Calculations on a neutral nitrogen vacancy (VN) (site 2 of 2) in rhombohedral In$_{2}$NP in R3m, #160 (32-atom cell) with DFT-PBE yield a mean outward shift of the defect site's first shell of neighbours of 0.020 Å and a largest shift of a host atom of 0.227 Å. Calculations on a neutral cadmium vacancy (VCd) (site 1 of 5) in trigonal MgCd$_{5}$Se$_{6}$ in P3m1, #156 (48-atom cell) with DFT-r2SCAN yield a mean outward shift of the defect site's first shell of neighbours of -0.099 Å and a largest shift of a host atom of 0.143 Å. As measured, bulk HfSe2 (1T, P-3m1) has a smallest direct gap of 2.02 eV (reflectivity). Calculations on a 2D sheet of 1T-HfSe$_{2}$ in P$\bar{3}$m1, #164 (2 layers) with LAK yield a calculated smallest direct gap of 1.937 eV. With DFT-r2SCAN, we obtain for the (001) face of monoclinic MgTiO$_{3}$ in C2/m, #12 (6.4 Å film) a surface energy of 0.6 J/m². Calculations on the (11-20) surface of Sn2GeSi in R3m (8.5 Å film, hydrogen-capped) with DFT-r2SCAN yield an ionization energy of 4.7 eV. With DFT-PBEsol, we obtain for the (001) surface of RuCu2 in I4/mmm (17.5 Å film) a work function of 4.8 eV. With DFT-PBEsol, we obtain for a substitutional magnesium impurity at the silver site (MgAg) in B2 ScAg (1 in 16) a density of states within about 0.4 eV of the Fermi level of 1.046 states/eV per atom. With rVV10, we obtain for the (10$\bar{1}$0) face of NiAs-type VP in P6$_{3}$/mmc, #194 (5.3 Å film) (remark: doubtful: it includes the strain energy of another functional's geometry) a surface energy of 1.7 J/m². Experimentally, MgO (Fm-3m) has a mean surface energy of 1.2 J/m² (approximate experimental value). With rigid-ion Morse (force field), we obtain for the (10$\bar{1}$0) face of wurtzite MgO (8.6 Å film) a surface energy of 1.2 J/m². In the lab, HfO2 (phase not stated) shows a smallest direct gap of 5.9 eV. With DFT-PBE, we obtain for anatase HfO$_{2}$ a calculated smallest direct gap of 4.677 eV. With DFT-PBE, we obtain for a substitutional silver dopant (AgAu) in body-centered cubic Au (1 in 32) a lattice constant a of 3.303 Å, a mean distance from the doped site to its 8 nearest neighbours of 2.865 Å and a change in volume per atom of -0.012 %. With PET-MAD-S 1.6 (machine-learned potential), we obtain for cubic Si$_{7}$Ge in P$\bar{4}$3m, #215 a highest zone-centre vibration of the computed cell of 498.4 cm⁻¹ and an energy of mixing from Si and Ge in the Fd-3m structure of 0.623 meV/atom. Calculations on the (11$\bar{2}$0) face of trigonal In$_{3}$NPAs in P3m1, #156 (8.0 Å film) with PET-OMat-S (machine-learned potential) yield a surface energy of 0.4 J/m². With DFT-r2SCAN, we obtain for the (100) surface of In2BAs3 in Imm2 (5.9 Å film) a calculated smallest direct gap of 0.704 eV. With DFT-r2SCAN, we obtain for In4GaP5 in R3m a hole mass (harmonic mean over directions) of 0.163 m_e. Calculations on the (110) surface of CsLi2Cl3 in Cmcm (14.6 Å film) with DFT-PBEsol yield a surface energy of 0.1 J/m². Calculations on the (001) face of β-WB (10.9 Å film) with DFT-PBE yield a density of states within about 0.2 eV of the Fermi level of 0.581 states/eV per atom. As measured, Al0.5In0.5N (alloy, wurtzite, P63mc) has an optical gap of 2.56 eV (film, sputtered on sapphire, degenerate n-type 10^20-10^21 cm-3, Burstein-Moss shifted). With DFT-PBEsol, we obtain for Cd substituting for In (site 2 of 2) in InAlN2 in P3m1 (1 in 8) a calculated widest gap near the Fermi level of 0.635 eV and a calculated gap between filled and empty levels of 0.000 eV. Calculations on monoclinic GaAl$_{5}$PSb$_{3}$As$_{2}$ in Pm, #6 with DFT-PBE yield a formation energy of -0.3 eV per atom. When Al2Cu (I4/mcm) is measured, the volume is 14.96 Å³/atom (diffraction). With EAM (force field), we obtain for θ-Al$_{2}$Cu a volume of 15 Å³ per atom. Calculations on CdHgSeTe in P3m1 with Stillinger-Weber (force field) yield a shear modulus (Hill average) of 19.51 GPa, a Young's modulus (Hill average) of 51.37 GPa, an elastic constant C11 of 74.46 GPa, an elastic constant C12 of 35.40 GPa, an elastic constant C13 of 30.78 GPa and an elastic constant C33 of 77.21 GPa. With PBE+D3(BJ), we obtain for rhombohedral TaS$_{2}$ in R$\bar{3}$m, #166 a density of states within about 0.4 eV of the Fermi level of 0.433 states/eV per atom. Calculations on cubic Pb$_{2}$TiSnO$_{6}$ in Fm$\bar{3}$m, #225 with DFT-r2SCAN yield a volume of 13 Å³ per atom. Calculations on a neutral silicon vacancy (VSi) (next to 4 Si) in cubic Sn$_{3}$Si$_{5}$ in P$\bar{4}$3m, #215 (32-atom cell) with DFT-PBEsol yield a mean outward shift of the defect site's first shell of neighbours of -0.593 Å and a largest shift of a host atom of 0.593 Å.